DFT results

Q: What does r2SCAN+rVV10+SOC give for C2H18ZnN2O12S2 (P-1) (at 1 GPa) (remark: doubtful)?
A: The mh* (harmonic average over directions) is 4.869 m₀.

Q: What does GGA-PBEsol give for ordered Nb2In0.5Ga0.5C (P-6m2) (biaxially strained by -0.8% in the (0001) plane)?
A: The average DOS within approximately ±0.2 eV of the Fermi level is 0.426 states/eV per atom, the strain energy is 1.804 meV/atom and the avg. in-plane stress (+ = tension) is -2.484 GPa.

Task: estimate the r2SCAN-L result for BaSbTe2F (C2/m) (remark: doubtful: it includes the strain energy of another functional's geometry).
Answer: formation enthalpy -1.67 eV/atom

Task: estimate the vdW-DF2 result for AgAu2CuIn2 (P3m1) (lattice fixed to that of NiAu2CuIn2).
Answer: average DOS within approximately ±0.2 eV of the Fermi level 0.232 states/eV per atom

Task: estimate the r2SCAN+D3(BJ) result for COTe (R3m) (uniaxially strained by +2% along [11-20]) (remark: doubtful: the differences between the cells may be largely numerical noise or rounding).
Answer: softest optical mode frequency at q = 0 (negative if unstable) 73.51 cm⁻¹

Q: What does LAK give for C7H8N4Te (P21) (-1% biaxial strain in the (010) plane) (remark: doubtful)?
A: The conduction-band effective mass is 4.91 m₀.

Task: estimate the PBEsol+DMFT result for TiV2CrC4 (R3m) (lattice fixed to that of ZrV2CrC4).
Answer: calculated band gap 0.00 eV

Task: estimate the r²SCAN result for Cu5Fe (Cmmm).
Answer: a 3.600 Å, b-axis length 11.00 Å, lattice constant c 3.536 Å, crystallographic density Dx 8.864 g/cm³ and mean NN distance 2.523 Å

Task: estimate the GGA-PBEsol result for BaNi4InO7 (F-43m) (all spins aligned parallel).
Answer: a 8.673 Å, crystallographic density Dx 6.099 g/cm³ and mean NN distance 1.993 Å

Task: estimate the PBEsol+DMFT result for Co2AgNi5 (P2).
Answer: largest long-lived d-shell local moment in the paramagnetic state 1.340 μB, maximum equal-time d-shell moment 1.774 μB and quasiparticle mass enhancement 3.056

Task: estimate the GGA-PBEsol result for Pd3In2Sn3 (R-3m).
Answer: formation enthalpy -0.19 eV/atom

Measurements on BaCu2Se2 (Pnma) find a = 9.594, b = 4.214, c = 10.775 Å (diffraction, on the paper's own axes).
Task: estimate the r²SCAN result for BaCu2Se2 (Pnma) (biaxially strained by +1.5% in the (001) plane).
Answer: a 9.733 Å, b-axis length 4.261 Å, lattice constant c 10.67 Å, crystallographic density Dx 6.340 g/cm³, mean NN distance 2.617 Å and distance from barium to the closest atom in its first coordination shell 3.188 Å

Task: estimate the r²SCAN result for MnRhNiAl (Pmmm).
Answer: net magnetization 1.20 μ_B/atom

Task: estimate the LDA result for CBrN (R3m).
Answer: cell volume per atom 19.1 Å3/atom

Task: estimate the r²SCAN result for Al2V3Mo2 (R-3m).
Answer: crystallographic density Dx 6.543 g/cm³, mean NN distance 2.560 Å, a 4.358 Å, lattice constant c 18.45 Å and average Al-site bond length (14 nearest neighbors) 2.833 Å

Task: estimate the r2SCAN+D3(BJ) result for C10H10Br2O2 (Cc) (at 2 GPa) (remark: doubtful).
Answer: conduction-band effective mass 4.04 m₀

Q: What does GGA-PBEsol give for Rb2KNb3O9 (P3m1) (under 3 GPa pressure)?
A: The median photon energy of the optical transitions is 5.413 eV.

Q: What does GGA-PBEsol give for Fe9Co2Pd (P4/mmm)?
A: The net magnetization is 2.23 μ_B/atom.

Q: What does LDA give for TiWS2Se2 (P-3m1)?
A: The average DOS within approximately ±0.4 eV of the Fermi level is 0.298 states/eV per atom.

Q: What does r²SCAN give for ordered Cs0.25K0.25Na0.5CdP (I4mm) (remark: doubtful)?
A: The mh* (harmonic average over directions) is 0.566 m₀.

Task: estimate the rev-vdW-DF2 result for Cu2VTe3 (P21/m).
Answer: crystallographic density Dx 6.662 g/cm³, mean NN distance 2.591 Å, a 7.510 Å, b-axis length 3.755 Å, lattice constant c 10.25 Å and lattice angle β of the conventional cell 104.6 deg

Q: What does GGA-PBEsol give for Ba2CuO3 (Immm)?
A: The 589 nm reflectivity is 16.62 %, the refractive index n (λ = 589 nm) is 2.266, the extinction coefficient k at 589 nm is 0.451, the refractive index n (λ = 193 nm) is 2.195 and the extinction coefficient k at 193 nm is 0.702.

Q: What does MACE-MPA-0 (machine-learned potential) give for CdBiAsO5 (P-1)?
A: The cell volume per atom is 15.4 Å3/atom.

Q: What does MACE-MPA-0 (machine-learned potential) give for CsCl-type CuZr (uniaxially strained by +4.5% along [111])?
A: The softest optical mode frequency at q = 0 (negative if unstable) is 102.3 cm⁻¹.